Ti₅MoN₆ (space group P3̄m1)
functional: PBEsol
mean atomic volume: 9.4 Å^3/atom

BaFeRhP₂ (space group I4̄m2)
functional: rev-vdW-DF2
mean atomic volume: 18.7 Å^3/atom

Al2NP (space group R3m)
functional: PBEsol+D3(BJ)
mean atomic volume: 14.6 Å^3/atom

CaAu₄Sb₂ (space group R3̄m)
functional: mBEEF
mean atomic volume: 22.6 Å^3/atom

BaRu₂Sn (space group R3̄m)
functional: r2SCAN
mean atomic volume: 26.8 Å^3/atom

nickel germanide (space group P4/nmm)
functional: LAK
mean atomic volume: 13.5 Å^3/atom
experiment: NiGe (Pnma): volume 13.40 Å³/atom (diffraction)

MoPd₄ (space group R3̄m)
functional: BEEF-vdW
mean atomic volume: 15.7 Å^3/atom

SrLiZn₂Ga (space group Imm2)
functional: PBEsol
mean atomic volume: 20.5 Å^3/atom

PtO (space group P42/mmc)
functional: PBEsol
mean atomic volume: 12.7 Å^3/atom
experiment: volume 12.34 Å³/atom (diffraction)

LaLu2Ag (space group P4mm)
functional: PET-OMat-S (machine-learned potential)
mean atomic volume: 28.6 Å^3/atom

ReNi2 (space group Cmcm)
functional: HSE06
mean atomic volume: 11.7 Å^3/atom

indium monofluoride (space group P4/nmm)
functional: LDA
mean atomic volume: 17.3 Å^3/atom

Ga₄P₂AsSb (space group P3m1)
functional: GFN1-xTB (tight binding)
mean atomic volume: 24.3 Å^3/atom

Pt₂CuZn (space group Pmmm)
functional: TM
mean atomic volume: 13.6 Å^3/atom

KAgSe (space group P4/nmm)
functional: r2SCAN
mean atomic volume: 26.1 Å^3/atom
experiment: volume 25.84 Å³/atom (diffraction)

TaCoGe (space group F-43m)
functional: SevenNet-0 (machine-learned potential)
mean atomic volume: 15.9 Å^3/atom

Hg₄Se₂STe (space group Pm)
functional: HSE06
mean atomic volume: 30.0 Å^3/atom

Mg3HgO4 (space group R-3m)
functional: PBEsol+D3(BJ)+U
mean atomic volume: 10.3 Å^3/atom

Mg₂SnZn₂Te₅ (space group Imm2)
functional: MACE-MPA-0 (machine-learned potential)
mean atomic volume: 35.1 Å^3/atom

FeNi₅Ga₂ (space group I4/mmm)
functional: PET-OMat-S (machine-learned potential)
mean atomic volume: 11.6 Å^3/atom

TeS2 (space group R-3m), -2% biaxial strain in the (0001) plane
functional: rVV10
mean atomic volume: 25.1 Å^3/atom

ZrSnPtSe₆ (space group Cm)
functional: r2SCAN+D3(BJ)
mean atomic volume: 24.2 Å^3/atom

CdZnSeTe (space group Pmm2)
functional: r2SCAN
mean atomic volume: 28.6 Å^3/atom

Mg₂Pt₆C (space group Fm3̄m)
functional: SCAN+rVV10
mean atomic volume: 14.0 Å^3/atom